Calculated properties

## orthorhombic GeF2 in #19, +0.5% biaxial strain parallel to (100)
rev-vdW-DF2 results
cell volume per atom: 15.8 Å³/atom
expt.: unstrained GeF2 (P212121): volume = 16.73 Å³/atom (diffraction)

## hexagonal MoSSe in #186, uniaxial strain ε = +0.8% along [1-100]
PBE+D3(BJ) results
calculated VBM–CBM gap: 0.67 eV
expt.: MoSSe (Janus 1H monolayer, P3m1): optical gap = 1.75 eV (monolayer, 77 K, photoluminescence)